Computed values

compound  symmetry  system  theory  remark  result  lab value
Ni3 W1  #194  -  MACE-MPA-0 (machine-learned potential)  -  bulk modulus B$_0$ 216 GPa  -
As3 Ga5 P1 Sb1  #160  -  PET-OMat-S+D3(BJ) (machine-learned potential)  without LO-TO splitting  top zone-centre optical mode 352 cm-1  -
zinc-blende cadmium telluride  #216  ε = +1.6% along [110], all other strain components zero  bond-order (force field)  -  E(ε) − E(0) 1.621 meV atom⁻¹; stress along the uniaxial loading direction (positive for tension) 0.945 GPa  -
antimonselite (antimony selenide)  -  uniaxial [001] strain of -2%  rVV10  -  atomic volume 28.7 Å³/atom  unstrained Sb2Se3 (Pnma): volume = 27.09 Å³/atom (diffraction)
Pb3 S2 Se3 Zn2  #160  -  PET-OMat-S (machine-learned potential)  -  formation energy from the elements -0.48 eV/atom  -
Cs1 N4 Rb1 V2  #216  -  SevenNet-0 (machine-learned potential)  doubtful  mixing energy relative to RbVN$_2$ and CsVN$_2$ in the I$\bar{4}$2d structure 0.189 meV atom⁻¹  -
Ag1 C2 Na1  #187  -  PET-OMat-S+D3(BJ) (machine-learned potential)  -  atomic volume 21.5 Å³/atom  -
Ga1 In1 Mg4 N8 Sb2  #6  -  PBEsol  -  calculated VBM–CBM gap 1.19 eV  -
SrCa2Ag2Zn  C2/m  -  r²SCAN  -  average distance from Ca to its 8 nearest neighbors 3.237 Å; average distance from Sr to its 8 nearest neighbors 3.276 Å  -
Al2 Ca6 Cd1 Mg3  #107  -  PBEsol  -  polycrystalline longitudinal sound velocity 4.739 km s⁻¹; shear sound speed (polycrystalline) 2.641 km s⁻¹; elastic-constant Debye temperature T$_D$ 289.6 K  -
Al5 Ga1 P6  #156  -  PBEsol  -  atomic volume 20.4 Å³/atom  -
Al1 La3 Y2  #123  -  PBEsol  without LO-TO splitting  top zone-centre optical mode 209 cm-1  -